DFT results

compound  symmetry  method  result  measured
rhombohedral AlO3V  R32  SCAN  DOS spin polarization near EF 100 %; maximum site-projected spin moment 1.861 Bohr magnetons  -
orthorhombic Ag3Al4La2Pd3  Amm2  r²SCAN  mean atomic volume 19.3 Å³ per atom  -
orthorhombic CuGaZn  Pmmm  LDA  formation energy per atom 0.00 eV atom⁻¹  -
cubic niobium  Im-3m  r²SCAN  mean atomic volume 18.0 Å³ per atom  volume = 18.56 Å³/atom (diffraction)